Calculated properties

We ran LDA on rhombohedral ScLa2AlO6 in R-3, #148 and found that its E_f is -3.85 eV atom⁻¹.
When Al substituting for V in rutile VO2 in P42/mnm (1 in 8) is calculated with r2SCAN (remark: doubtful: it includes the strain energy of another functional's geometry), the energy of substitution is -0.81 eV.
We ran PBE on tetragonal Pt3In5Ga in I-4m2, #119 and found that its a-axis lattice constant is 4.536 Å, its unit-cell parameter c is 19.20 Å, its crystal density is 10.33 g/cc, its average nearest-neighbor distance is 2.756 Å and its minimum interatomic distance is 2.714 Å.
We ran PBEsol on γ-brass Ir2Zn11 and found that its a-axis lattice constant is 8.987 Å. Measurements on Ir2Zn11 (I-43m) find a = 9.107 Å (diffraction).
We ran r²SCAN+D3(BJ) on a rutile-type IrO2(100) slab (slab thickness = 4.5 Å) and found that its calculated bandgap is 0.00 eV. Experiment gives bulk IrO2 (rutile, P42/mnm) a band gap of 0 eV (metallic, no gap).
We ran PBEsol on a neutral Al-on-Ga antisite defect (AlGa) (site 1 of 2) in monoclinic InGaAlAs3 in Pm, #6 (24 atoms/cell) and found that its mean outward relaxation of the nearest neighbours around the defect is 0.000 Å and its largest displacement magnitude among host-lattice atoms is 0.007 Å.
When a tetragonal AuPS4(100) slab in I-4, #82 (slab thickness = 9.8 Å) is calculated with vdW-DF-cx, the EA is 5.31 eV.
When Mg2TiGeO6 in R3 is calculated with PBEsol, the calculated bandgap is 3.37 eV.
When a neutral Si vacancy (VSi) in orthorhombic SiO2 in Fddd, #70 (36-atom simulation cell, Si-rich chemical potentials) is calculated with r2SCAN (remark: doubtful: it includes the strain energy of another functional's geometry), the formation enthalpy is 17.20 eV.
When an orthorhombic InB2P3(100) slab in Imm2, #44 (slab thickness = 6.8 Å) is calculated with LDA (remark: doubtful: it includes the strain energy of another functional's geometry), the surface energy γ is 1.11 J/m2.
We ran revPBE+D3(BJ) on a monoclinic Ga2AlP2As(010) slab in Cm, #8 (slab thickness = 3.9 Å) and found that its ionisation energy is 5.36 eV.
We ran LDA on trigonal AgCu in P3m1, #156 and found that its calculated bandgap is 0.00 eV.
We ran PBE on a cubic Co2FeSi(110) slab in Fm-3m, #225 (slab thickness = 7.8 Å) and found that its density of electronic states g(E) within roughly 0.2 eV on either side of the Fermi level is 0.602 states/eV per atom, its spin polarization ratio near the Fermi energy is -19.20 % and its maximum atom-resolved spin moment is 2.907 Bohr magnetons.
We ran PBEsol on the (010) surface of VWSi4 in Cmmm (15.6 Å film) and found that its density of electronic states g(E) within roughly 0.2 eV on either side of the Fermi level is 0.540 states/eV per atom.
When a zinc-blende SnC(110) slab in F-43m, #216 (slab thickness 3.6 Å, H-passivated) is calculated with PBE0@PBE, the ionisation energy is 5.87 eV.
When a neutral Ni-on-Si antisite defect (NiSi) (next to 2 Co, 2 Ni, 4 Si and 2 Ti) in orthorhombic Ti2CoNi3Si6 in Amm2, #38 (24 atoms/cell) is calculated with LDA, the density of electronic states g(E) within roughly 0.4 eV on either side of the Fermi level is 0.485 states/eV per atom.
When a neutral F interstitial (F_i) in rhombohedral ScLaBiFeO6 in R3, #146 (30 atoms/cell) is calculated with PBEsol (remark: not the ground state), the largest displacement magnitude among host-lattice atoms is 1.187 Å.
We ran PBE+D3(BJ) on a neutral Li interstitial (Li_i) in trigonal Se (pure-element reservoirs, 27-atom supercell) (remark: doubtful) and found that its formation enthalpy is -0.72 eV.
We ran SevenNet-l3i5 (machine-learned potential) on Hf3Co2Ge3 in Cmcm (remark: without LO-TO splitting) and found that its highest phonon wavenumber at q = 0 (without LO–TO splitting) is 280 1/cm.
We ran PET-OMAD-S (machine-learned potential) on monoclinic ordered Sn0.5Si2.5C in Cm, #8 and found that its softest optical mode frequency at q = 0 (negative if unstable) is 91.65 1/cm.
When Au is calculated with r2SCAN, the density of electronic states g(E) within roughly 0.4 eV on either side of the Fermi level is 0.296 states/eV per atom.
We ran MACE-MPA-0 (machine-learned potential) on a tetragonal ordered HgSe0.8Te0.2(100) slab in I-4m2, #119 (slab thickness = 8.8 Å) and found that its surface energy γ is 0.11 J/m2.
We ran PBE on the (110) surface of ScInN2 in P4/mmm (6.9 Å film) and found that its surface energy γ is 0.88 J/m2.
When monoclinic GaAl3B2As6 in Cm, #8 is calculated with WC, the CBM effective mass is 0.21 mₑ.